We ran vdW-DF-cx on Li2In2GeSe6 in Cc and found that its calculated least direct gap is 1.16 eV. In experiments on Li2In2GeSe6 (Cc), the band gap is 2.3 eV. When A-type Pr$_2$O$_3$ in #164 is calculated with RPBE, the volume is 17 Å³ per atom. Experimentally, Pr2O3 (P321) has a volume of 15.40 Å³/atom (diffraction). We ran r2SCAN on dhcp La and found that its isotropic shear modulus is 12.1 GPa, its isotropic Young's modulus is 30.9 GPa, its isotropic Poisson's ratio is 0.274, its elastic constant C11 is 40.0 GPa, its elastic constant C12 is 18.1 GPa and its elastic constant C13 is 10.8 GPa. In the lab, it shows a shear modulus of 14.9 GPa (dhcp), a Young's modulus of 38 GPa (dhcp) and a Poisson's ratio of 0.28 (α, 298 K). We ran optB86b-vdW on T′-phase Nd$_2$CuO$_4$ and found that its lattice constant a is 3.953 Å and its lattice constant c is 12.223 Å. In experiments on it, a = 3.938, c = 12.14 Å (20 K, diffraction). We ran r2SCAN+D3 on chalcopyrite ZnSiAs$_2$ and found that its static permittivity is 12. We ran HSEsol on RbCaF3 in Pm-3m and found that its bulk modulus is 55 GPa. Experimentally, RbCaF3 (Pm-3m) has a bulk modulus of 50.33 GPa (cubic perovskite, 298 K, adiabatic, from single-crystal elastic constants, ultrasonic pulse). We ran LDA on BaGa2Si2O8 in C2/c (remark: of the electrons alone, at long wavelengths) and found that its refractive index is 1.70 and its birefringence is 0.0200. We ran rVV10 on eskolaite (Cr$_2$O$_3$) and found that its bulk modulus is 211 GPa. As measured, it has a bulk modulus of 234 GPa (eskolaite, single crystal, 298 K, adiabatic).